Calculated properties

Within r2SCAN+rVV10, BaYGaS<sub>4</sub> (P2<sub>1</sub>/m, monoclinic) is found to have a conduction-band effective mass at 8° from [10−1] of 0.53 m0, an effective electron mass in the b direction of 0.60 m0 and a conduction-band effective mass at 7° from [101] of 0.96 m0.

Ca<sub>2</sub>BN<sub>2</sub>H (Pnma, orthorhombic) was studied in r²SCAN, where its electron mass parallel to the a-axis equals 1.0 m0, its effective mass of electrons along the crystallographic c axis equals 1.4 m0 and its effective electron mass in the b direction equals 1.8 m0.

CoVSe<sub>3</sub> (Ama2, orthorhombic) was studied in r2SCAN+rVV10, where its effective mass of electrons along the crystallographic c axis equals 2.0 m0 and its electron mass parallel to the a-axis equals 2.1 m0.

Within r²SCAN, BaSrCaMgSi<sub>2</sub>O<sub>8</sub> (P3m1, trigonal) is found to have a conduction-band effective mass parallel to the ab plane of 0.41 m0 and an effective mass of electrons along the crystallographic c axis of 0.55 m0.

Within r²SCAN, SrTiO3 (R-3c) is found to have a conduction-band effective mass parallel to the ab plane of 0.71 m0 and an effective mass of electrons along the crystallographic c axis of 0.71 m0. In experiments on SrTiO3 (Pm-3m), the electron mass is 1.8 mₑ (roughly, a density-of-states mass, at light doping, below 9 K, from the electronic specific heat, on Nb-doped single crystals) and the electron mass is 1.5 mₑ (a cyclotron mass, at a low temperature, by quantum oscillations, on electron-doped single crystals).

Within r²SCAN, SrLa<sub>2</sub>PtO<sub>5</sub> (P4/mbm, tetragonal) is found to have a conduction-band effective mass parallel to the ab plane of 0.76 m0 and an effective mass of electrons along the crystallographic c axis of 1.4 m0.

Within r2SCAN+rVV10, CrPoBr (P3m1, trigonal) is found to have a conduction-band effective mass parallel to the ab plane of 1.0 m0 and an effective mass of electrons along the crystallographic c axis of 1.0 m0.

Mn<sub>3</sub>F<sub>10</sub> (P-1, triclinic) was studied in r2SCAN+U, where its electron effective mass m<sub>e</sub>* at 19° from c equals 2.5 m0 and its electron mass parallel to the a-axis equals 8.5 m0.

Na<sub>2</sub>(BF<sub>4</sub>)F (I4<sub>1</sub>/amd, tetragonal) was studied in r²SCAN, where its conduction-band effective mass parallel to the ab plane equals 0.64 m0 and its effective mass of electrons along the crystallographic c axis equals 0.67 m0.

Within r²SCAN, TiGeO<sub>4</sub> (Cmmm, orthorhombic) is found to have an effective mass of electrons along the crystallographic c axis of 0.49 m0, an electron mass parallel to the a-axis of 0.81 m0 and an effective electron mass in the b direction of 0.99 m0.

Within r2SCAN+U+rVV10, CaPbMnBr6 (P-31c) is found to have a conduction-band effective mass parallel to the ab plane of 0.86 m0 and an effective mass of electrons along the crystallographic c axis of 0.61 m0.

CoAlCl<sub>6</sub> (C2, monoclinic) was studied in r2SCAN+U+rVV10, where its conduction-band effective mass at 7° from [101] equals 3.3 m0, its effective electron mass in the b direction equals 7.4 m0 and its conduction-band effective mass at 9° from [10−1] equals 22 m0.

SrAg<sub>2</sub>NpBr<sub>8</sub> (P-1, triclinic) was studied in r2SCAN+rVV10, where its electron effective mass m<sub>e</sub>* at 7° from c equals 8.6 m0, its conduction-band effective mass at 19° from [1−10] equals 21 m0 and its conduction-band effective mass at 16° from [110] equals 43 m0.

Within r²SCAN, Ba<sub>3</sub>AgSbO<sub>6</sub> (R-3c, rhombohedral) is found to have a conduction-band effective mass parallel to the ab plane of 0.47 m0 and an effective mass of electrons along the crystallographic c axis of 0.32 m0.

Na2CuPdF8 (Cmmm) was studied in r²SCAN, where its effective mass of electrons along the crystallographic c axis equals 2.0 m0 and its effective electron mass in the b direction equals 48 m0.

AgHgI (Pm) was studied in r2SCAN+rVV10, where its effective electron mass in the b direction equals 0.15 m0, its electron effective mass m<sub>e</sub>* at 2° from a equals 0.34 m0 and its electron effective mass at 2° from c* equals 0.59 m0.

Within r2SCAN+rVV10, C<sub>15</sub>H<sub>17</sub>NO (P2<sub>1</sub>, monoclinic) is found to have an effective electron mass in the b direction of 2.5 m0 and an electron mass parallel to the a-axis of 3.3 m0.

RbAcGeO<sub>4</sub> (P2<sub>1</sub>/m, monoclinic) was studied in r²SCAN, where its electron effective mass at 12° from c* equals 0.44 m0 and its electron mass transverse to that direction equals 0.43 m0.

Within r2SCAN+rVV10, LiAgSnCl<sub>4</sub> (Imma, orthorhombic) is found to have an electron mass parallel to the a-axis of 0.60 m0, an effective electron mass in the b direction of 0.98 m0 and an effective mass of electrons along the crystallographic c axis of 1.8 m0.

Within r2SCAN+rVV10, La<sub>2</sub>HCl<sub>3</sub> (C2/m, monoclinic) is found to have an effective electron mass in the b direction of 1.1 m0, an electron effective mass at 13° from c* of 2.0 m0 and an electron effective mass m<sub>e</sub>* at 13° from a of 13 m0.

Ga<sub>2</sub>GeCl<sub>8</sub> (C2/m, monoclinic) was studied in r2SCAN+rVV10, where its conduction-band effective mass at 16° from [101] equals 0.56 m0, its conduction-band effective mass at 23° from [10−1] equals 1.6 m0 and its effective electron mass in the b direction equals 1.7 m0.

Cs<sub>2</sub>MnNp<sub>2</sub>S<sub>6</sub> (C2/m, monoclinic) was studied in r2SCAN+rVV10, where its electron mass parallel to the a-axis equals 17 m0 and its effective electron mass in the b direction equals 20 m0.

Within r2SCAN+U, Sc3MoO7 (C2221) is found to have an effective mass of electrons along the crystallographic c axis of 0.91 m0, an effective electron mass in the b direction of 1.5 m0 and an electron mass parallel to the a-axis of 1.8 m0.

Within r2SCAN+rVV10, CsCuS<sub>3</sub> (C2/c, monoclinic) is found to have a conduction-band effective mass at 18° from [101] of 0.58 m0, an effective electron mass in the b direction of 0.73 m0 and a conduction-band effective mass at 7° from [10−1] of 3.2 m0.

Within r²SCAN, La5As2O10Br (C2/m) is found to have an electron effective mass at 4° from c* of 0.91 m0, an effective electron mass in the b direction of 1.1 m0 and an electron effective mass m<sub>e</sub>* at 4° from a of 1.3 m0.

monoclinic LiVO<sub>3</sub> (C2/c, monoclinic) was studied in r²SCAN, where its conduction-band effective mass at 15° from [10−1] equals 4.6 m0, its effective electron mass in the b direction equals 6.5 m0 and its conduction-band effective mass at 17° from [101] equals 9.7 m0.

Na<sub>2</sub>Y<sub>2</sub>B<sub>2</sub>TeO<sub>10</sub> (P2<sub>1</sub>/c, monoclinic) was studied in r²SCAN, where its electron effective mass at 3° from c* equals 0.61 m0, its effective electron mass in the b direction equals 0.71 m0 and its electron effective mass m<sub>e</sub>* at 3° from a equals 0.99 m0.

Within r2SCAN+rVV10, K2Na2HgP2 (R-3m) is found to have a conduction-band effective mass parallel to the ab plane of 0.65 m0 and an effective mass of electrons along the crystallographic c axis of 0.64 m0.

TlPbCrCl<sub>6</sub> (P312, trigonal) was studied in r2SCAN+U+rVV10, where its conduction-band effective mass parallel to the ab plane equals 4.0 m0 and its effective mass of electrons along the crystallographic c axis equals 3.6 m0.

Within r²SCAN, BiScO3 (P21/c) is found to have an electron effective mass m<sub>e</sub>* at 5° from a of 0.53 m0, an effective electron mass in the b direction of 0.60 m0 and an electron effective mass at 5° from c* of 0.90 m0.

Within r2SCAN+U, CaVF<sub>4</sub> (C2/c, monoclinic) is found to have an electron effective mass m<sub>e</sub>* at 4° from c of 0.67 m0, an effective electron mass in the b direction of 0.69 m0 and an electron effective mass m* along a direction tilted 4° from the reciprocal axis a* of 0.78 m0.

Within r²SCAN, Bi<sub>2</sub>O(PO<sub>4</sub>) (C2/c, monoclinic) is found to have a conduction-band effective mass at 4° from [101] of 0.56 m0, an effective electron mass in the b direction of 1.9 m0 and a m<sub>e</sub>* along [10−1] of 6.2 m0.